First-principles data

Crystal & Symmetry & Theory & Remark & E_form [eV/atom] & experimental value \\
\hline
RuCoPbO6 & P312 & DFT (PBEsol) & - & -1.04 & - \\
BaSi2 & P4332 & DFT (PBEsol) & - & -0.43 & BaSi2 (Pnma): formation enthalpy -140 kJ/mol (powder, Knudsen effusion vapour pressures) \\
YScLu4Ta2O14 & C2/m & DFT (PBEsol) & - & -3.40 & - \\
LaY2In3 & P4/mmm & HSE06 hybrid DFT & doubtful: it includes the strain energy of another functional's geometry & -0.62 & - \\
Cu2InBTe4 & I-4 & r2SCAN meta-GGA & - & -0.10 & - \\
BePbS2 & Pmc21 & r²SCAN+SOC & - & -0.77 & - \\
SrTaO3 & P4/mbm & HSE06 hybrid DFT & - & -2.90 & - \\
Cd3ZnS3Se & Pm & MACE-MPA-0 (machine-learned potential) & - & -0.67 & - \\
Cs3RbTeHI & I4mm & PET-MAD-S 1.6+D3(BJ) (machine-learned potential) & - & -1.15 & - \\
Ce2O2Se & P-3m1 & MACE-MPA-0 (machine-learned potential) & - & -3.09 & - \\
RbIrSe2 & R-3m & PET-OMat-S+D3(BJ) (machine-learned potential) & - & -0.61 & - \\
KTl3F4 & Pm & MS0 & - & -1.91 & - \\
Rb2Ga2Br5Cl & P1 & PET-OMat-S (machine-learned potential) & - & -1.42 & - \\
TiPdGe & P63/mmc & DFT-LDA & doubtful: it includes the strain energy of another functional's geometry & -0.68 & - \\
Co2Al3 & P-3m1 & HSE06 hybrid DFT & - & -0.22 & - \\
TiNiGe & Pnma & MS2 & doubtful: it includes the strain energy of another functional's geometry & -0.73 & - \\
Mo2PtCo & Pmm2 & r2SCAN meta-GGA & - & -0.06 & - \\
HfV3Ru4 & P4/mmm & HSE06 hybrid DFT & doubtful & -0.55 & - \\
Na2B2ZrO6 & R-3m & MACE-MPA-0 (machine-learned potential) & - & -2.69 & - \\
HfPdZn2 & F-43m & HSE06 hybrid DFT & - & -0.48 & - \\
NbRuMo4 & P3m1 & HSE06 hybrid DFT & - & -0.03 & - \\
Rb3NaI4 & Cmmm & r2SCAN meta-GGA & - & -1.76 & - \\
Sn4Si3Ge & Cm & PET-MAD-S 1.6 (machine-learned potential) & - & 0.11 & - \\
ScY2AlN4 & P2/m & TM & - & -1.56 & - \\